{"formula": "Mo2GaC MAX phase", "sg": "No. 194", "case": "+1.2% equibiaxial strain in (0001)", "xc": "DFT (LDA)", "near-Fermi-level density of states (DOS, window half-width ≈ 0.2 eV) [states/eV per atom]": 0.583}
{"formula": "Ga2TeS", "sg": "R-3m", "case": "+1% biaxial strain in the (10-10) plane", "xc": "DFT-r2SCAN", "near-Fermi-level density of states (DOS, window half-width ≈ 0.2 eV) [states/eV per atom]": 0.431, "avg. Fermi velocity vF [10⁵ m/s]": 8.255, "strain energy Es [meV atom⁻¹]": 1.330, "avg. in-plane stress (+ = tension) [GPa]": 0.884}
{"formula": "hexagonal close-packed Ta", "xc": "DFT-r2SCAN", "near-Fermi-level density of states (DOS, window half-width ≈ 0.2 eV) [states/eV per atom]": 1.218, "avg. Fermi velocity vF [10⁵ m/s]": 5.072}
{"formula": "Ti2GaAl", "sg": "P4/mmm", "case": "+4.5% uniaxial strain along [110], other dimensions held", "xc": "DFT (LDA)", "near-Fermi-level density of states (DOS, window half-width ≈ 0.2 eV) [states/eV per atom]": 0.879, "avg. Fermi velocity vF [10⁵ m/s]": 3.338}
{"formula": "CaCuOS", "sg": "No. 47", "xc": "DFT (LDA)", "remark": "doubtful", "near-Fermi-level density of states (DOS, window half-width ≈ 0.2 eV) [states/eV per atom]": 0.254}
{"formula": "Ge", "sg": "No. 206", "case": "under 2.5 GPa pressure", "xc": "GFN1-xTB (tight binding)", "near-Fermi-level density of states (DOS, window half-width ≈ 0.2 eV) [states/eV per atom]": 0.177, "ΔH relative to R-3 [meV atom⁻¹]": -14.26}
{"formula": "NaGa4", "sg": "No. 139", "xc": "PBE+D3(BJ)", "near-Fermi-level density of states (DOS, window half-width ≈ 0.2 eV) [states/eV per atom]": 0.212}
{"formula": "MnTe", "sg": "No. 194", "case": "(11-20) biaxial strain, ε∥ = +1.5%, ε⊥ = 0", "xc": "DFT-PBEsol", "near-Fermi-level density of states (DOS, window half-width ≈ 0.2 eV) [states/eV per atom]": 0.288, "avg. Fermi velocity vF [10⁵ m/s]": 3.220, "highest spin moment of any atom [Bohr magnetons]": 3.836, "strain energy Es [meV atom⁻¹]": 2.434, "avg. in-plane stress (+ = tension) [GPa]": 1.403, "measured": "unstrained MnTe (NiAs type, P63/mmc): ordered moment = 5 μB (for Mn)"}
{"formula": "B1 ZrN", "xc": "BLYP", "near-Fermi-level density of states (DOS, window half-width ≈ 0.2 eV) [states/eV per atom]": 0.356, "avg. Fermi velocity vF [10⁵ m/s]": 9.717, "arithmetic mean of the Voigt and Reuss shear moduli [GPa]": 140.0, "Hill-averaged Young's modulus [GPa]": 349.7, "elastic constant C11 [GPa]": 480.9, "elastic constant C12 [GPa]": 107.4, "measured": "shear modulus = 157 GPa (cubic rocksalt), Young's modulus = 510 GPa (fcc), C11 = 471 GPa (rock salt), C12 = 88 GPa (rock salt)"}
{"formula": "NiCoSi2", "sg": "P4/mmm", "case": "on the lattice of RuCoSi2", "xc": "DFT-r2SCAN", "near-Fermi-level density of states (DOS, window half-width ≈ 0.2 eV) [states/eV per atom]": 0.569, "avg. Fermi velocity vF [10⁵ m/s]": 4.071}
{"formula": "Pd3Hg", "sg": "No. 221", "xc": "revPBE", "near-Fermi-level density of states (DOS, window half-width ≈ 0.2 eV) [states/eV per atom]": 0.971, "avg. Fermi velocity vF [10⁵ m/s]": 3.528}
{"formula": "corundum-type Ti2O3", "sg": "R-3c", "case": "+2% biaxial strain in the (10-10) plane", "xc": "PW91", "remark": "doubtful", "near-Fermi-level density of states (DOS, window half-width ≈ 0.2 eV) [states/eV per atom]": 0.473}
{"formula": "WSnSe4", "case": "2D slab", "xc": "DFT-PBE", "near-Fermi-level density of states (DOS, window half-width ≈ 0.2 eV) [states/eV per atom]": 0.447}
{"formula": "Hf2ZrTi2N5", "sg": "No. 139", "case": "+1.5% equibiaxial strain in (001)", "xc": "DFT (LDA)", "near-Fermi-level density of states (DOS, window half-width ≈ 0.2 eV) [states/eV per atom]": 0.408}
{"formula": "Pd2NiPtGe4", "sg": "Pm", "case": "-2.4% biaxial strain in the (001) plane", "xc": "DFT (LDA)", "near-Fermi-level density of states (DOS, window half-width ≈ 0.2 eV) [states/eV per atom]": 0.337, "strain energy Es [meV atom⁻¹]": 11.15, "avg. in-plane stress (+ = tension) [GPa]": -5.066}
{"formula": "tetragonal CuMnAs", "sg": "P4/nmm", "case": "+3% biaxial strain in the (001) plane, other dimensions held", "xc": "DFT-PBE", "remark": "doubtful", "near-Fermi-level density of states (DOS, window half-width ≈ 0.2 eV) [states/eV per atom]": 0.288}
{"formula": "Sc3NiC4", "sg": "No. 71", "xc": "DFT-PBE", "near-Fermi-level density of states (DOS, window half-width ≈ 0.2 eV) [states/eV per atom]": 0.288}
{"formula": "ZrMoN2", "sg": "No. 164", "case": "+1% uniaxial deformation along [1-100]", "xc": "DFT-r2SCAN", "near-Fermi-level density of states (DOS, window half-width ≈ 0.2 eV) [states/eV per atom]": 0.319, "avg. Fermi velocity vF [10⁵ m/s]": 3.556}
{"formula": "PtPdGeSi", "sg": "No. 11", "case": "+0.5% equibiaxial strain in (100)", "xc": "DFT-PBE", "near-Fermi-level density of states (DOS, window half-width ≈ 0.2 eV) [states/eV per atom]": 0.282}
{"formula": "In5PSb4", "sg": "No. 160", "xc": "SCAN", "remark": "doubtful", "near-Fermi-level density of states (DOS, window half-width ≈ 0.2 eV) [states/eV per atom]": 0.038}
{"formula": "CoCuAl2", "sg": "P4/mmm", "xc": "DFT-PBE", "near-Fermi-level density of states (DOS, window half-width ≈ 0.2 eV) [states/eV per atom]": 0.533, "avg. Fermi velocity vF [10⁵ m/s]": 4.538, "spin polarisation in the vicinity of the Fermi level [%]": -10.93, "highest spin moment of any atom [Bohr magnetons]": 0.217}
{"formula": "In2NP", "sg": "No. 156", "xc": "LAK", "near-Fermi-level density of states (DOS, window half-width ≈ 0.2 eV) [states/eV per atom]": 0.075}
{"formula": "rock-salt NbN", "xc": "DFT-r2SCAN", "near-Fermi-level density of states (DOS, window half-width ≈ 0.2 eV) [states/eV per atom]": 0.475, "avg. Fermi velocity vF [10⁵ m/s]": 8.497, "arithmetic mean of the Voigt and Reuss shear moduli [GPa]": 126.5, "Hill-averaged Young's modulus [GPa]": 335.9, "elastic constant C11 [GPa]": 676.6, "elastic constant C12 [GPa]": 149.3, "measured": "shear modulus = 165 GPa (Voigt average of elastic constants measured by neutron scattering), Young's modulus = 400 GPa (sound velocity), C11 = 608 GPa (295 K, neutron scattering), C12 = 134 GPa (295 K, neutron scattering)"}
{"formula": "Hf2TaS3Se3", "sg": "No. 156", "case": "-1.2% equibiaxial strain in (0001)", "xc": "DFT-PBEsol", "near-Fermi-level density of states (DOS, window half-width ≈ 0.2 eV) [states/eV per atom]": 0.284}
{"formula": "Cu", "xc": "DFT-PBEsol", "near-Fermi-level density of states (DOS, window half-width ≈ 0.2 eV) [states/eV per atom]": 0.296, "avg. Fermi velocity vF [10⁵ m/s]": 10.97, "arithmetic mean of the Voigt and Reuss shear moduli [GPa]": 59.17, "Hill-averaged Young's modulus [GPa]": 158.7, "elastic constant C11 [GPa]": 206.3, "elastic constant C12 [GPa]": 145.9, "measured": "shear modulus = 44 GPa (approximate value), Young's modulus = 123 GPa (fcc), C11 = 168.4 GPa (single crystal, 300 K, adiabatic), C12 = 122 GPa (fcc)"}
{"formula": "MoPBr", "sg": "P-6m2", "xc": "rVV10", "near-Fermi-level density of states (DOS, window half-width ≈ 0.2 eV) [states/eV per atom]": 1.104}
{"formula": "Sn2CGe", "sg": "No. 6", "case": "under 12 GPa pressure", "xc": "DFT-r2SCAN", "near-Fermi-level density of states (DOS, window half-width ≈ 0.2 eV) [states/eV per atom]": 0.345}
{"formula": "FePtPdNi", "sg": "No. 47", "case": "-2% uniaxial deformation along [001]", "xc": "optB86b-vdW", "near-Fermi-level density of states (DOS, window half-width ≈ 0.2 eV) [states/eV per atom]": 0.935, "avg. Fermi velocity vF [10⁵ m/s]": 2.822, "spin polarisation in the vicinity of the Fermi level [%]": -59.16, "highest spin moment of any atom [Bohr magnetons]": 3.146}
{"formula": "K2Mg3Ga3", "sg": "R3m", "case": "+2.25% shear strain between [11-20] and [1-100]", "xc": "DFT-PBEsol", "near-Fermi-level density of states (DOS, window half-width ≈ 0.2 eV) [states/eV per atom]": 0.315, "strain energy Es [meV atom⁻¹]": 0.402, "tangential stress [GPa]": 0.235}
{"formula": "HfZrCN", "sg": "No. 10", "case": "initial symmetry P2/m, configuration 1", "xc": "DFT-PBE", "near-Fermi-level density of states (DOS, window half-width ≈ 0.2 eV) [states/eV per atom]": 0.252}
{"formula": "B2 MgAg", "xc": "DFT (LDA)", "near-Fermi-level density of states (DOS, window half-width ≈ 0.2 eV) [states/eV per atom]": 0.272, "avg. Fermi velocity vF [10⁵ m/s]": 12.84, "arithmetic mean of the Voigt and Reuss shear moduli [GPa]": 34.06, "Hill-averaged Young's modulus [GPa]": 89.74, "elastic constant C11 [GPa]": 101.0, "elastic constant C12 [GPa]": 72.45, "measured": "C11 = 84 GPa (B2, single crystal, 298 K), C12 = 56.4 GPa (at 300 K, by ultrasonic pulse-echo, on a single crystal)"}
{"formula": "CoAl2B6", "sg": "No. 166", "xc": "DFT (LDA)", "remark": "not the ground state", "near-Fermi-level density of states (DOS, window half-width ≈ 0.2 eV) [states/eV per atom]": 0.450, "spin polarisation in the vicinity of the Fermi level [%]": -51.82, "highest spin moment of any atom [Bohr magnetons]": 1.171}